HSE06 gives Ni6Pd2Sn3Sb (Pmm2) (uniaxial strain ∥ [001]: +1%) a calculated band gap of 0.00 eV.
vdW-DF-C09 gives cubic KNbO3 (uniaxial strain ∥ [001]: +2%) a volume of 12.9 Å³ per atom. Measurements on unstrained KNbO3 (P4mm) find a volume of 12.98 Å³/atom (diffraction).
DD-r2SCANH gives Mg4SiGe3N8 (P-4) a calculated band gap of 5.13 eV.
MACE-MPA-0+D3(BJ) (machine-learned potential) predicts that Cs2NpBr6 (Fm-3m) has a formation energy of -1.82 eV per atom. In experiments on Cs2NpBr6 (Fm-3m), the formation enthalpy is -1682 kJ/mol (298.15 K, selected value of the NEA critical review).
r2SCAN+D3(BJ) predicts that AlIn2Se3 (P1) (+3.6% strain along [010], no Poisson relaxation) has an energy relative to the unstrained cell of 8.236 meV/atom and a uniaxial stress, positive in tension of 2.596 GPa.
PBEsol predicts that Ca2HfTiO6 (I4/m) (+1.6% uniaxial strain along [100]) has a calculated smallest direct gap of 2.873 eV.
SevenNet-l3i5 (machine-learned potential) predicts that Rb2UO4 (Cmmm) has a bulk modulus of 32 GPa.
HSE06 gives ScIn3C3 (P63/mmc) (at the lattice parameters of ScGa3C3) a calculated smallest direct gap of 1.580 eV and a hole mass (harmonic mean over directions) of 0.293 m_e.
WC predicts that ZrTiCo2 (Fm-3m) (-2.4% biaxial strain in the (111) plane, other dimensions held) has a density of states within about 0.2 eV of the Fermi level of 1.182 states/eV per atom, a mean Fermi velocity of 2.859 10⁵ m/s, a spin polarisation near the Fermi level of 2.28 % and a largest spin moment on one atom of 0.698 μB.
HSE06+D3(BJ) gives C4H4I2ZnN2 (C2/c) a calculated band gap of 2.58 eV.
r2SCAN gives Pd5Ag2As (I4/mmm) ((110) plane strained biaxially by -2.25%, remaining dimensions unchanged) a density of states within about 0.2 eV of the Fermi level of 0.439 states/eV per atom, an energy relative to the unstrained cell of 16.54 meV/atom and a mean in-plane stress, positive in tension of -8.016 GPa.
PET-OMat-S (machine-learned potential) gives La2AlLuO6 (Pm) a volume of 16.8 Å³ per atom.
r2SCAN predicts that SnSi7C8 (R3m) has a calculated smallest direct gap of 2.733 eV.
r2SCAN predicts that Hf2TiPd4P4 (Pm) has a mean distance from the P site to its first shell of neighbours of 2.576 Å.
PBEsol gives ZrSi2 (P6222) a calculated band gap of 0.00 eV. As measured, ZrSi2 (Cmcm) has a band gap of 0 eV (metallic, no gap).
r2SCAN gives Cs3Tl2GaO6 (C2/m) (-0.75% biaxial strain in the (010) plane) an electron effective mass of 0.31 electron masses.
r2SCAN predicts that BeCaO2 (I-42d) has a shear modulus (Hill average) of 56.13 GPa, a Young's modulus (Hill average) of 148.3 GPa, an elastic constant C11 of 314.1 GPa, an elastic constant C12 of 100.4 GPa and an elastic constant C13 of 102.2 GPa.
PET-OMat-S (machine-learned potential) predicts that GaCu2Ag (P4/mmm) has a formation energy of -0.01 eV per atom.
optPBE-vdW predicts that PdRuF6 (R-3) has a calculated band gap of 0.00 eV.
HSE06 predicts that KUF6 (R-3) has a formation energy of -3.69 eV per atom. Experiment gives KUF6 (C2/m) a formation enthalpy of -2715 kJ/mol (298.15 K, solution calorimetry).
Stillinger-Weber (force field) predicts that Cd2Zn3Se3Te2 (R3m) (external pressure of 0.5 GPa) has a volume of 26.6 Å³ per atom.
HSE06+D3 predicts that CH5NSe2 (Pc) (external pressure of 4 GPa) has a volume of 11.9 Å³ per atom.
PBEsol+DMFT predicts that RbFeGaF6 (P312) ([0001]–[1-100] shear strain: +1.2%) has a largest lasting moment of a d shell in the paramagnet of 3.925 μB and a largest instantaneous moment of a d shell of 3.934 μB.
PBEsol predicts that As3N5 (C2/c) (external pressure of 20 GPa) has a volume of 11.2 Å³ per atom.
HSE06 predicts that Nb3B4 (Immm) ((100) plane strained biaxially by -1%) has a density of states within about 0.2 eV of the Fermi level of 0.243 states/eV per atom, an energy relative to the unstrained cell of 4.309 meV/atom and a mean in-plane stress, positive in tension of -6.733 GPa.
PBEsol predicts that Y2Ge3Si2 (C2/m) has an elastic Debye temperature of 315.2 K.
PET-MAD-S 1.6 (machine-learned potential) predicts that CsCdInP2 (C2/m) has a bulk modulus of 29 GPa.
HSE12s predicts that YCuTe2 (C2/m) has a calculated band gap of 1.27 eV. Experiment gives YCuTe2 (low-temperature trigonal, P-3m1) a band gap of 0.6 eV (ceramic).
r2SCAN+D3(BJ) predicts that C4N5S3 (P-1) (uniaxial strain ∥ [010]: +1%) has a longest distance from S to its first shell of neighbours of 1.726 Å.
PBEsol gives Ru2Sb3 (R-3c) a density of states within about 0.2 eV of the Fermi level of 0.646 states/eV per atom.
MS-PBEl gives CoAg2CuIn2 (P3m1) a magnetic moment of 0.31 μB per atom.
MACE-MPA-0 (machine-learned potential) predicts that Ru3Ir (Immm) has a formation energy of 0.45 eV per atom.